Calculated properties

DFT (r2SCAN) gives KMnBiCl6 in P312, trigonal (spins alternating (10-10) planes) a maximum spin magnetic moment on a single atom of 4.532 Bohr magnetons and a ΔE vs. FM start of -0.53 meV per Mn atom.

DFT (PBEsol) predicts that Mg4VO5 in I4/m, tetragonal (spins 120° spiral) has a maximum spin magnetic moment on a single atom of 2.495 Bohr magnetons and a total energy difference ΔE relative to the FM-initialised state of -69.88 meV per V atom.

DFT (PBEsol) predicts that MgAg2MnO4 in P2/m (-1.5% biaxial strain in the (001) plane) has a maximum spin magnetic moment on a single atom of 2.504 Bohr magnetons, a strain energy of 4.318 meV atom⁻¹ and an average of the two in-plane principal stresses (tension taken as positive) of -4.086 GPa.

optB88-vdW+U+SOC predicts that PbMn2F6 in P-31m, trigonal (spins alternating (0001) planes) has a maximum spin magnetic moment on a single atom of 4.702 Bohr magnetons and a maximum magnitude of the site-projected orbital moment of 0.002 Bohr magnetons.

hybrid DFT (HSE06) gives Eu4Sb2O in I4/mmm, tetragonal (+1.6% biaxial strain in the (001) plane) a maximum spin magnetic moment on a single atom of 6.733 Bohr magnetons.

r²SCAN+D3(BJ) gives RhSeSO8 in Cm, monoclinic (remark: doubtful: it relaxed to a cell whose proportions differ from the given one's by over 8%) a maximum spin magnetic moment on a single atom of 0.585 Bohr magnetons.

r²SCAN+SOC predicts that LaCrH6 in R-3m, rhombohedral (remark: not the ground state) has a maximum spin magnetic moment on a single atom of 2.879 Bohr magnetons and a maximum magnitude of the site-projected orbital moment of 0.017 Bohr magnetons.

hybrid DFT (HSE06) predicts that OsTlBr6 in R-3m, rhombohedral (+0.75% uniaxial strain along [11-20]) has a maximum spin magnetic moment on a single atom of 2.119 Bohr magnetons.

HLE17 predicts that Cs2NaFeF6 in Fm-3m, cubic has a maximum spin magnetic moment on a single atom of 4.180 Bohr magnetons.

LAK gives Ba2CoZnO2S2 in P3m1, trigonal a maximum spin magnetic moment on a single atom of 2.551 Bohr magnetons.

hybrid DFT (HSE06) gives EuCuSF in P4/nmm (+2% uniaxial strain along [001], other dimensions held) a maximum spin magnetic moment on a single atom of 6.710 Bohr magnetons.

PBEsol+SOC gives WCo6 in I4/mmm a maximum spin magnetic moment on a single atom of 1.668 Bohr magnetons and a maximum magnitude of the site-projected orbital moment of 0.070 Bohr magnetons.

MS1 gives CrTi2SiC4 in P3m1, trigonal a maximum spin magnetic moment on a single atom of 2.044 Bohr magnetons.

hybrid DFT (HSE06) gives InCdTiCl6 in P312, trigonal a maximum spin magnetic moment on a single atom of 0.889 Bohr magnetons.

rVV10 predicts that Sn2NiF6 in P-3 (spins alternating (0001) planes) has a maximum spin magnetic moment on a single atom of 1.674 Bohr magnetons and a total energy relative to the FM-initialised calculation of -0.12 meV per Ni atom.

TPSS predicts that defect chalcopyrite MnGa2Se4 (+0.5% uniaxial strain along [001]) has a maximum spin magnetic moment on a single atom of 4.294 Bohr magnetons, a strain energy of 0.058 meV atom⁻¹ and a uniaxial tensile stress (negative in compression) of 0.149 GPa. In experiments on unstrained MnGa2Se4 (I-4), the ordered moment is 4.8 μB (for Mn, neutron powder diffraction at 4.2 and 3 K).